Task: estimate the HSE06@PBE result for Ca3BN3 in P4/mmm (+1.5% uniaxial strain along [100]).
Answer: computed minimum direct energy gap 1.564 eV

In experiments on LiTaO3 (R3c), the smallest direct gap is 4.9 eV (298 K).
Q: What does HSEsol give for lithium tantalate (LiTaO3) in Cmcm, orthorhombic?
A: The computed minimum direct energy gap is 5.251 eV.

In experiments on Nb2O5 (orthorhombic T-phase, Pbam), the band gap is 3.42 eV (powder, UV-vis spectroscopy).
Q: What does HSE06@PBE give for Nb2O5 in Pmm2?
A: The computed minimum direct energy gap is 3.954 eV.

Experimentally, unstrained InGaS3 (P61) has a band gap of 2.73 eV (imaging spectroscopic ellipsometry).
Task: estimate the PBE0@PBE result for InGaS3 in C2/m (+2% biaxial strain in the (100) plane, other dimensions held).
Answer: computed minimum direct energy gap 1.993 eV

Task: estimate the PBE+D3(BJ) result for 3R-molybdenum disulfide (+2% uniaxial strain along [0001]).
Answer: computed minimum direct energy gap 1.794 eV

Task: estimate the DFT-LDA result for NaLaTi2O6 in Pmm2 (at 5 GPa).
Answer: computed minimum direct energy gap 2.123 eV

Measurements on Al0.5In0.5N (alloy, wurtzite, P63mc) find an optical gap of 2.56 eV (film, sputtered on sapphire, degenerate n-type 10^20-10^21 cm-3, Burstein-Moss shifted).
Q: What does HSE06@PBE give for InAlN2 in P3m1 (-0.5% uniaxial strain along [0001])?
A: The computed minimum direct energy gap is 2.095 eV.

Q: What does AM05 give for CdHgS2 in Cm, monoclinic (+1% uniaxial strain along [100])?
A: The computed minimum direct energy gap is 0.473 eV.

Q: What does PBE0@PBE give for BF10PPb in P-62m, hexagonal (on the lattice of BaBPF10)?
A: The computed minimum direct energy gap is 8.482 eV.

Task: estimate the B3LYP result for Cs3BrI2 in I4/mmm.
Answer: computed minimum direct energy gap 5.342 eV

Task: estimate the HSE06 hybrid DFT result for ZrPCl in P3m1.
Answer: computed minimum direct energy gap 2.653 eV

Experiment gives In0.5Ga0.5N (alloy, wurtzite, P63mc) a band gap of 1.75 eV (film, 295 K, optical absorption).
Task: estimate the HSE06@PBE result for GaInN2 in P3m1, trigonal (+1% biaxial strain in the (10-10) plane).
Answer: computed minimum direct energy gap 1.209 eV

Q: What does DFT-LDA give for a sheet of PbO (+1.5% biaxial strain in its plane)?
A: The computed minimum direct energy gap is 2.901 eV.

Task: estimate the DFT (PBEsol) result for GaIn5P6 in P-4m2, tetragonal (+2% uniaxial strain along [001]).
Answer: computed minimum direct energy gap 0.573 eV

Task: estimate the PBE+D3(BJ) result for HfSnS2Se2 in P3m1 (-3% biaxial strain in the (0001) plane).
Answer: computed minimum direct energy gap 1.016 eV

Task: estimate the PBE0@PBE result for Pb8SSe4Te3 in P3m1, trigonal.
Answer: computed minimum direct energy gap 2.034 eV

Q: What does r2SCAN meta-GGA give for BrClRb2 in P4/mmm, tetragonal (+3% biaxial strain in the (001) plane, other dimensions held)?
A: The computed minimum direct energy gap is 4.615 eV.

In experiments on unstrained Ga2O3 (β, C2/m), the smallest direct gap is 4.9 eV (ARPES).
Task: estimate the HSE06@PBE result for beta-gallium oxide in C2/m, monoclinic (+1.2% biaxial strain in the (001) plane).
Answer: computed minimum direct energy gap 3.831 eV

Task: estimate the DFT-LDA result for SbF4I in P4/nmm (remark: doubtful: the gap is so narrow that the bands may be crossed or inverted).
Answer: computed minimum direct energy gap 0.119 eV

Task: estimate the RPBE result for NbO5Ta in I4mm, tetragonal (at 4 GPa).
Answer: computed minimum direct energy gap 1.437 eV

Task: estimate the r2SCAN+rVV10 result for zinc silicon nitride (ZnSiN2) in R3m, rhombohedral (+3% biaxial strain in the (10-10) plane).
Answer: computed minimum direct energy gap 0.859 eV

Task: estimate the PBE0@PBE result for a 2D sheet of Ge3O9Sb2 (+1.5% uniaxial strain in its plane, at right angles to a shortest lattice vector).
Answer: computed minimum direct energy gap 6.374 eV

Task: estimate the GW (G0W0@PBE) result for GaInSSe in P3m1, trigonal (at 4 GPa).
Answer: computed minimum direct energy gap 1.565 eV

In experiments on Al0.5In0.5P (alloy, F-43m), the smallest direct gap is 2.61 eV (film, 6e+17 carriers per cm³, p-type cladding layer in laser structure, photoreflectance).
Q: What does GW (G0W0@PBE) give for InAlP2 in P3m1 (+1% biaxial strain in the (11-20) plane)?
A: The computed minimum direct energy gap is 2.182 eV.